Calculated properties

At the PBE+U level, the vanadium oxide V₂O₅ (R3̄m, rhombohedral) shows a computed band gap of 2.26 eV. As measured, V2O5 (orthorhombic layered (Pmmn)) has an optical gap of 2.3 eV (single crystal, 300 K, transmission EELS).
According to rigid-ion Morse (force field), the magnesium zinc oxide MgZn₃O₄ (Pmm2, orthorhombic) (+0.75% isotropic strain within the (001) plane) has a cell volume per atom of 11.8 Å³/atom.
At the DFT-PBE level, the scandium gallium oxide ScGaO₃ (Cm, monoclinic) (-0.8% isotropic strain within the (010) plane) shows a computed band gap of 2.84 eV.
At the DFT (LDA) level, elpasolite Cs₂NaBiF₆ (Fm3̄m, cubic) shows a compression modulus of 48 GPa.
According to DFT (LDA), the lead zirconium titanium oxide Pb₂ZrTiO₆ (P4/mmm, tetragonal) has a computed Eg (direct) of 1.543 eV.
According to PET-OMat-S (machine-learned potential), the tantalum niobium oxide Ta₃NbO₁₀ (Cm, monoclinic) (-1.5% isotropic strain within the (100) plane) has an energy relative to the unstrained structure of 6.291 meV atom⁻¹ and a mean biaxial stress (tension positive) of -4.052 GPa.
According to HSE06@PBE, Mg2ZnO3 (C2/m) has a computed band gap of 5.01 eV.
According to GW (G0W0 from PBE), the lanthanum aluminum hydride LaAlH₆ (R3̄m, rhombohedral) (+1% isotropic strain within the (0001) plane) has a computed band gap of 3.71 eV.
At the MS2 level, SnPb₂Si₃Ge₆ (P31m, trigonal) shows a cell volume per atom of 25.7 Å³/atom.
According to DFT-PBEsol, the Pd-Au compound PdAu₃ (P6̄m2, hexagonal) has a compression modulus of 180 GPa.
According to DFT-PBE, KF (Fm-3m) has a VRH shear modulus G of 16.75 GPa, a VRH Young's modulus of 42.25 GPa, an elastic stiffness constant C11 of 60.47 GPa, an elastic stiffness constant C12 of 14.07 GPa and an elastic stiffness constant C44 of 13.43 GPa. Experimentally, it has a shear modulus of 16 GPa, a Young's modulus of 41 GPa, a C11 of 64.9 GPa (cubic, single crystal, 295 K), a C12 of 14.6 GPa (single crystal, 300 K) and a C44 of 12.5 GPa (single crystal, 300 K).
According to DFT-PBEsol, NaSbTe2 (R-3m) has an electron band mass of 0.13 m0.
At the MACE-MPA-0+D3(BJ) (machine-learned potential) level, Hf4S7Se (P3m1) (-1.5% biaxial strain in the (0001) plane) shows a cell volume per atom of 21.4 Å³/atom.
According to r2SCAN+rVV10, fcc Ir (Fm3̄m, cubic) has a density of electronic states g(E) within roughly 0.2 eV on either side of the Fermi level of 0.873 states/eV per atom and a mean Fermi velocity ⟨vF⟩ of 8.212 10⁵ m/s.
At the SevenNet-l3i5 (machine-learned potential) level, IrNiGeSi (Pmn21) shows a compression modulus of 157 GPa.
At the DFT-PBE level, a 2D sheet of thallium iodide TlI (ε_biax = +3% in plane) shows an EA of 2.68 eV.